PET-OMAD-S (machine-learned potential) predicts that In2BP2As (No. 44) has an energy of formation of -0.07 eV/atom.

DFT (PBE) gives In3Na5O4 (Pmm2) (+1% uniaxial strain along [010]) a volume of 18.8 Å³/atom.

DFT (PBEsol) predicts that L10 PtFe (P4/mmm) has a density of states within about 0.4 eV of the Fermi level of 1.145 states/eV per atom and a largest spin moment on one atom of 2.906 μB. When it is measured, the ordered moment is 2.8 μB (for Fe, by neutron diffraction, on a bulk sample).

MACE-MPA-0 (machine-learned potential) gives CuYOS (No. 25) (+1.6% biaxial strain in the (001) plane) an energy relative to the unstrained cell of 4.950 meV/atom and a mean in-plane stress, positive in tension of 2.871 GPa.

DFT (PBEsol) gives Ruddlesden-Popper ZrBa2S4 (+0.5% biaxial strain in the (001) plane) a strain normal to the (001) plane of -0.271 %.

r2SCAN meta-GGA predicts that Ta3Si5 (No. 123) has a volume of 14.9 Å³/atom.

DFT (PBEsol) gives Co (cobalt) (No. 225) a net moment of 1.61 μB/atom. As measured, it has a saturation moment per atom of 1.7 μB (fcc, approximate value).

DFT (PBE) predicts that Mg4S2SeTe (No. 156) (-3% biaxial strain in the (0001) plane) (remark: without LO-TO splitting) has a top optical phonon of 389 cm-1.